[PW91] Rb4KNaAu2O2 (space group P4/mmm), (001) plane strained biaxially by -4.5% (remark: doubtful: the gap is so narrow that the bands may be crossed or inverted): calculated min. direct gap = 0.215 eV
[PBEsol] Zn6Se3TeS2 (space group P2): calculated min. direct gap = 0.482 eV
[PBEsol] Li8PbO6 (octalithium plumbate) (space group R-3), +4.5% shear deformation between [1-100] and [0001]: calculated min. direct gap = 2.589 eV
[rev-vdW-DF2] AlB2N3 (space group Cmcm), at 4 GPa: calculated min. direct gap = 2.812 eV
[PBE] Ba3Ti2SnO9 (barium titanium tin oxide) (space group Amm2), ε_[001] = +1.6%, uniaxial: calculated min. direct gap = 2.600 eV
[PBEsol] CaPbSn2O6 (space group P4mm): calculated min. direct gap = 2.135 eV
[HSE06@PBE] Sb4S3SeTe2, sheet, +2.4% uniaxial strain in its plane, at right angles to a shortest lattice vector, other dimensions held: calculated min. direct gap = 1.450 eV
[PBE] Sc2InGaO6 (scandium indium gallium oxide) (space group R3), under uniaxial strain of -3% in the [0001] direction, other dimensions fixed: calculated min. direct gap = 3.436 eV
[HSE06@PBE] K3TaO8 (space group I-42m): calculated min. direct gap = 5.764 eV
[HSEsol] Ba2YNbO6 (space group Fm-3m), on the lattice of Ba2ScNbO6: calculated min. direct gap = 4.516 eV; vs experiment: unstrained Ba2YNbO6 (Fm-3m): band gap = 3.8 eV (powder, diffuse reflectance)
[r2SCAN] SrPbBi4O8 (strontium lead bismuth oxide) (space group Amm2): calculated min. direct gap = 1.711 eV
[LDA] Ge2Si3 (space group Cm), biaxially strained by -3% in the (010) plane, cell otherwise fixed (remark: doubtful: the gap is so narrow that the bands may be crossed or inverted): calculated min. direct gap = 0.708 eV
[WC] 2H-CuGaO2 (space group P63/mmc), -1.5% biaxial strain in the (0001) plane: calculated min. direct gap = 1.646 eV; vs experiment: CuGaO2 (Pna21): optical gap = 1.47 eV (at an unstated temperature, by diffuse reflectance, on a powder)
[PBEsol] PbFe2SnO6 (lead iron tin oxide) (space group R3), +4.5% shear deformation between [1-100] and [11-20]: calculated min. direct gap = 0.468 eV
[mBJ] wurtzite InSb (space group P63mc), +1.5% uniaxial strain along [1-100]: calculated min. direct gap = 0.212 eV; vs experiment: unstrained InSb (zincblende, F-43m): band gap = 0.18 eV (298 K)
[HSE06@PBE] Ga2AlN3 (gallium aluminum nitride) (space group Imm2): calculated min. direct gap = 3.555 eV; vs experiment: Ga2AlN3 (alloy, P63mc): band gap = 4.09 eV (film, photoluminescence peak)
[PW91] CsCl-type thallium(I) bromide: calculated min. direct gap = 1.640 eV; vs experiment: smallest direct gap = 3.02 eV (CsCl structure, 4.2 K, X6+ to X6-)
[rev-vdW-DF2] rocksalt tin monosulfide (space group Fm-3m): calculated min. direct gap = 0.350 eV; vs experiment: SnS (orthorhombic puckered-layer (Pmcn), Pnma): smallest direct gap = 1.28 eV (300 K, polarized reflection/transmission)
[HSE06@PBE] ZrS3 (zirconium trisulfide) (space group P21/m): calculated min. direct gap = 2.191 eV; vs experiment: smallest direct gap = 2.57 eV (ZrSe3 type, single crystal, E perpendicular to b, optical absorption)
[LDA] WMoTe4 (tungsten molybdenum telluride) (space group C2/m): calculated min. direct gap = 0.942 eV
[r2SCAN] cotunnite (PbCl2) (space group Pnma), +2.25% biaxial strain in the (010) plane, other dimensions held: calculated min. direct gap = 4.384 eV; vs experiment: unstrained PbCl2 (orthorhombic, Pnma): band gap = 4.88 eV (298 K)
[HSE06] Sc2InGaSe6 (scandium indium gallium selenide) (space group R3): calculated min. direct gap = 1.677 eV
[HSE06] Sb2SeTe2 (space group R3m): calculated min. direct gap = 0.327 eV; vs experiment: Sb2SeTe2 (alloy, R-3m): band gap = 0.38 eV (4.2 K, infrared transmission)
[HSEsol] YGaAl2N4 (yttrium gallium aluminum nitride) (space group Pm), constrained to the InGaAl2N4 lattice: calculated min. direct gap = 4.231 eV